According to r²SCAN, In2Pu6C [Fm-3m] has a G of 38 GPa and a Young's modulus of elasticity of 95 GPa.
According to r²SCAN, Ni3Fe2 [C2/m] has a G of 74 GPa and a Young's modulus of elasticity of 198 GPa.
According to r²SCAN, orthorhombic nickel germanide has a G of 71 GPa and a Young's modulus of elasticity of 184 GPa.
According to r²SCAN, Cu2CdIn2Se5 [Cm] has a G of 21 GPa and a Young's modulus of elasticity of 56 GPa.
At the r²SCAN level, TiHfN2 [R-3m] shows a G of 179 GPa and a Young's modulus of elasticity of 441 GPa.
According to r²SCAN, SrZnO2 [P3121] has a G of 33 GPa and a Young's modulus of elasticity of 89 GPa.
At the r2SCAN+rVV10 level, Ti3AlC2 (titanium aluminum carbide 312) [P6_3/mmc] shows a G of 141 GPa and a Young's modulus of elasticity of 332 GPa. As measured, it has a shear modulus of 124 GPa (295 K, pulse-echo ultrasound) and a Young's modulus of 260 GPa (polycrystal, nanoindentation).
At the r²SCAN level, YO [Fm-3m] shows a G of 90 GPa and a Young's modulus of elasticity of 225 GPa.
According to r²SCAN, TiBe [Pm-3m] has a G of 83 GPa and a Young's modulus of elasticity of 205 GPa.
At the r²SCAN level, AlGaCu2Se4 [I-4] shows a G of 32 GPa and a Young's modulus of elasticity of 83 GPa.
According to r²SCAN, HfTa3C4 [Pm-3m] has a G of 229 GPa and a Young's modulus of elasticity of 553 GPa.
At the r2SCAN+rVV10 level, chalcopyrite cadmium silicon arsenide [I-42d] shows a G of 34 GPa and a Young's modulus of elasticity of 89 GPa.
At the r²SCAN level, GaNi16La2 [R3m] shows a G of 70 GPa and a Young's modulus of elasticity of 181 GPa.
At the r2SCAN+rVV10 level, InSeO4H [P-1] shows a G of 24 GPa and a Young's modulus of elasticity of 60 GPa.
At the r²SCAN level, Hf5N4 [I4/m] shows a G of 129 GPa and a Young's modulus of elasticity of 329 GPa.
According to r²SCAN, SnGe3 [P-4m2] has a G of 42 GPa and a Young's modulus of elasticity of 103 GPa.
According to r²SCAN, La2GeAs [Cmcm] has a G of 38 GPa and a Young's modulus of elasticity of 95 GPa.
At the r²SCAN level, SrCa2O3 [Immm] shows a G of 72 GPa and a Young's modulus of elasticity of 176 GPa.
According to r²SCAN, TiZr3N [P2_1/m] has a G of 54 GPa and a Young's modulus of elasticity of 141 GPa.
According to r²SCAN, BaAs2P [C2/m] has a G of 23 GPa and a Young's modulus of elasticity of 59 GPa.
According to r²SCAN, Sc2O [Fd-3m] has a G of 40 GPa and a Young's modulus of elasticity of 106 GPa.